First-principles data

compound	symmetry	case	observed	functional	remark	result
HfZrO4	P21/c	-	-	WC	doubtful: it includes the strain energy of another functional's geometry	energy relative to the Pmmn phase 33.46 meV per atom
layered LiCoO2	R-3m	-1.5% biaxial strain in the (11-20) plane, other dimensions held	unstrained LiCoO2 (rhombohedral layered, R-3m): highest zone-centre phonon 595 cm⁻¹ (Raman spectroscopy)	PET-MAD-S 1.6 (machine-learned potential)	without LO-TO splitting	highest Γ-point phonon frequency 607 1/cm
HfSSe	-	nanosheet	-	PBE	-	calculated Eg (direct) 1.629 eV
rhombohedral SrTiO3 (strontium titanium oxide)	R3m	+0.75% biaxial strain in the (11-20) plane	-	rigid-ion Morse (force field)	doubtful	elastic strain energy 1.475 meV per atom; mean in-plane stress (negative in compression) 2.587 GPa
rock-salt RbI	Fm-3m	-	melting point 929 K (cubic)	r2SCAN	-	reciprocal of the direction-averaged inverse hole effective mass 1.215 m_0; melting temperature Tm 782.0 K
rhombohedral Bi3Se4 (bismuth selenide)	R-3m	+1.6% uniaxial strain along [1-100], other dimensions held	-	PBE+D3(BJ)	doubtful	elastic strain energy 1.238 meV per atom
rhombohedral HfTi3C3N	R3m	-1.5% biaxial strain in the (0001) plane, other dimensions held	-	LDA	-	average DOS within approximately ±0.2 eV of the Fermi level 0.180 states/eV per atom
trigonal YGa2N3 (yttrium gallium nitride)	P-3m1	-	-	PW91	-	CBM effective mass 0.29 m_0
tetragonal CaSn3Se2S2	P4/mmm	-	-	r2SCAN	-	volume 26 Å^3/atom
ZrSi	F-43m	at 12 GPa	-	PBE+SOC	-	mean Fermi velocity ⟨vF⟩ 2.414 10⁵ m/s
Bi4S3Te3	R3m	-0.5% biaxial strain in the (0001) plane	unstrained Bi2Te1.5S1.5 (alloy, R-3m): band gap 0.2 eV (ARPES at 10-80 K)	PBE0	-	calculated Eg (direct) 1.188 eV
cubic intermetallic CaRh2	Fd-3m	at 2.5 GPa	-	PET-OMat-S (machine-learned potential)	without LO-TO splitting	highest Γ-point phonon frequency 262 1/cm